ReNiRu2 in Pmm2 by r2SCAN → E_form 0.0 eV per atom
LiMgPt2Sb2 in P-4m2 by PBEsol → E_form -0.6 eV per atom
Au₃CaP₂ in P6₃/mmc by PBEsol → E_form -0.5 eV per atom
Pd₄ThGe₁₂ in Im3̄ by r2SCAN → E_form -0.2 eV per atom
NaMgF3 in R3c by r2SCAN → E_form -3.5 eV per atom; vs experimental value: NaMgF3 (Pnma): formation enthalpy = -1716 kJ/mol (298 K)
PbPdRhSc in I4̄m2 by PBEsol → E_form -0.6 eV per atom
V₂BaO₆ in C2/m by r²SCAN+rVV10 → E_form -2.8 eV per atom; vs experimental value: V2BaO6 (C222): formation enthalpy = -2282 kJ/mol (298 K)
Bi₂Ag in R3m by r2SCAN → E_form 0.2 eV per atom